Calculated properties

AgP3O8 (C2/m) was studied in PBEsol, where its cell volume per atom equals 12 Å^3/atom.
Within EAM (force field), FeCoPd2 (I4/mmm) is found to have a cell volume per atom of 13 Å^3/atom.
FeNi5 (Pmmm) was studied in PBEsol, where its cell volume per atom equals 11 Å^3/atom.
RuIr3Co (C2/m) was studied in PBEsol, where its cell volume per atom equals 13 Å^3/atom.
ScNi2Ga (Fm-3m) was studied in r2SCAN, where its cell volume per atom equals 13 Å^3/atom. In experiments on it, the volume is 13.67 Å³/atom (diffraction).
CaNb2Ru3 (P4/mmm) was studied in HSE06, where its cell volume per atom equals 17 Å^3/atom.
Within PET-MAD-S 1.6 (machine-learned potential), Ag3BiS2Se2 (P1) is found to have a cell volume per atom of 27 Å^3/atom.
Ge3Sn3Si2 (Cm) was studied in GFN1-xTB (tight binding), where its cell volume per atom equals 26 Å^3/atom.
Within r2SCAN, RhZn2Ga (P21/m) is found to have a cell volume per atom of 14 Å^3/atom.
Within WC, Sr2SnO4 (Cmce) is found to have a cell volume per atom of 15 Å^3/atom.
Within r²SCAN+D3(BJ), AgAuB2O4 (C2) is found to have a cell volume per atom of 13 Å^3/atom.
Within r2SCAN, Nb2Ir2GaBi (I-42d) is found to have a cell volume per atom of 20 Å^3/atom.